Computed values

Within PBEsol, ZrO2 [P42/nmc] (-0.75% uniaxial strain along [110]) (remark: without LO-TO splitting) is found to have a highest zone-center phonon frequency of 644 cm-1. As measured, unstrained ZrO2 (tetragonal, P42/nmc) has a highest zone-centre phonon of 648 cm⁻¹ (powder, Raman spectroscopy). HoOs2Ge2 [I4/mmm] was studied in MACE-MPA-0 (machine-learned potential) (remark: without LO-TO splitting), where its highest zone-center phonon frequency equals 258 cm-1. Within PET-OMAD-S (machine-learned potential), V<sub>3</sub>NbC<sub>3</sub>Si [Immm] (remark: without LO-TO splitting) is found to have a highest zone-center phonon frequency of 680 cm-1. CaWO<sub>4</sub> [I4<sub>1</sub>/a] was studied in PET-OMAD-S+D3(BJ) (machine-learned potential) (remark: without LO-TO splitting), where its highest zone-center phonon frequency equals 904 cm-1. As measured, it has a highest zone-centre phonon of 911 cm⁻¹ (room-temperature Raman scattering). MgCuO2 [No. 166] was studied in PET-OMat-S (machine-learned potential) (remark: without LO-TO splitting), where its highest zone-center phonon frequency equals 480 cm-1. ordered Ge<sub>0.9</sub>Si<sub>0.1</sub> [I-4m2] (+0.75% shear strain between [100] and [001]) was studied in PBEsol (remark: without LO-TO splitting), where its highest zone-center phonon frequency equals 388 cm-1. HfSiO<sub>4</sub> [F-43m] (+2% biaxial strain in the (111) plane, other dimensions held) was studied in PBE (remark: without LO-TO splitting), where its highest zone-center phonon frequency equals 994 cm-1. As measured, unstrained HfSiO4 (I41/amd) has a highest zone-centre phonon of 1022 cm⁻¹ (powder, Raman spectroscopy). Within SevenNet-l3i5 (machine-learned potential), fluorite-type NiSi<sub>2</sub> (remark: without LO-TO splitting) is found to have a highest zone-center phonon frequency of 274 cm-1.